Simulation summary

Within DFT-PBEsol, a Se_P center in BaMnP (space group P4/nmm) (site fraction 1/8) is found to have an a of 3.783 Å, a c of 10.16 Å, an average distance from the impurity site to the 4 nearest atoms of 2.373 Å and a relative change in volume per atom of 0.672 %.
Se substituting for Te (site 3 of 3) in Y8Sb3Te4 (space group C2/m) (1 in 8) was studied in DFT-r2SCAN, where its a equals 12.17 Å, its unit-cell parameter b equals 12.19 Å, its c equals 8.597 Å, its average distance from the impurity site to the 6 nearest atoms equals 2.924 Å and its relative change in volume per atom equals -1.241 %.
Within DFT-r2SCAN, Bi substituting for Zn in ilmenite-type ZnSiO3 (space group R-3) (1 in 8) is found to have an a of 4.782 Å, a c of 14.65 Å, an average distance from the impurity site to the 3 nearest atoms of 2.211 Å and a relative change in volume per atom of 7.483 %.
A P_Te center (site 2 of 2) in Pt5Se6Te4 (space group P-3m1) (site fraction 1/12) was studied in r2SCAN+D3(BJ), where its a equals 3.844 Å, its c equals 26.11 Å, its average distance from the impurity site to the 3 nearest atoms equals 2.400 Å and its relative change in volume per atom equals -0.417 %.
Within DFT-r2SCAN, a Sb_Sn center (site 2 of 3) in Sn3Ge2 (space group F222) (site fraction 1/18) is found to have an a of 6.238 Å, a unit-cell parameter b of 6.239 Å, a c of 31.24 Å, an average distance from the impurity site to the 4 nearest atoms of 2.785 Å and a relative change in volume per atom of 1.033 %.
Y2Sc2In2O (space group I4/mmm) was studied in DFT-r2SCAN, where its a equals 4.436 Å, its c equals 15.99 Å, its calculated density equals 5.420 g/cm^3, its nearest-neighbor distance averaged over all atoms equals 2.579 Å and its average nearest-neighbor distance for yttrium atoms equals 2.622 Å.
A C_N center (next to 6 Y) in YScN2 (space group P-3m1) (site fraction 1/24) was studied in DFT-r2SCAN, where its a equals 3.329 Å, its c equals 16.34 Å, its average distance from the impurity site to the 6 nearest atoms equals 2.432 Å and its relative change in volume per atom equals 0.483 %.
Within DFT-PBEsol, Co2Pt2Ni3 (space group Cm) is found to have an a of 4.510 Å, a unit-cell parameter b of 2.600 Å, a c of 14.47 Å, a calculated density of 13.46 g/cm^3, a nearest-neighbor distance averaged over all atoms of 2.503 Å and an avg. distance from Ni to its 12 NNs of 2.569 Å.
Sr substituting for Eu (10-fold site) in Eu3Pt2 (space group R-3) (1 in 18) was studied in DFT-PBEsol, where its a equals 8.845 Å, its c equals 17.05 Å, its average distance from the impurity site to the 10 nearest atoms equals 3.248 Å and its relative change in volume per atom equals 0.664 %.
A Ge_Si center in stannite Cu2HgSiTe4 (space group I-42m) (site fraction 1/5) was studied in DFT-r2SCAN, where its a equals 6.154 Å, its c equals 11.88 Å, its average distance from the impurity site to the 4 nearest atoms equals 2.635 Å and its relative change in volume per atom equals 0.460 %.
A Cu_Ti center in baddeleyite titanium(IV) oxide (site fraction 1/8) was studied in DFT-r2SCAN, where its a equals 4.823 Å, its unit-cell parameter b equals 4.823 Å, its c equals 5.092 Å, its average distance from the impurity site to the 7 nearest atoms equals 2.064 Å and its relative change in volume per atom equals 0.603 %.
Ag substituting for Cu (site 2 of 4) in SrCa3Cu4 (space group P3m1) (1 in 16) was studied in DFT-r2SCAN, where its a equals 4.192 Å, its c equals 14.78 Å, its average distance from the impurity site to the 3 nearest atoms equals 2.535 Å and its relative change in volume per atom equals 1.212 %.
Within DFT-r2SCAN, Ca2IrPt3Si4 (space group C222) is found to have an a of 5.786 Å, a unit-cell parameter b of 5.790 Å and a c of 10.17 Å.
Within r2SCAN+D3(BJ), germanium disulphide (space group P42/nmc) is found to have an a of 3.474 Å and a c of 10.97 Å. In the lab, it shows a = 3.469, c = 10.975 Å (powder, Rietveld refinement).
Within DFT-r2SCAN, Ca2FeWO6 (space group R3) is found to have an a of 5.527 Å and a c of 13.24 Å.
Within DFT-HSE06, Ge substituting for Sn in ZnSnO3 (space group R32) (25% Ge) is found to have an a of 5.207 Å, a c of 14.01 Å, an average distance from the impurity site to the 6 nearest atoms of 1.925 Å and a relative change in volume per atom of -3.571 %.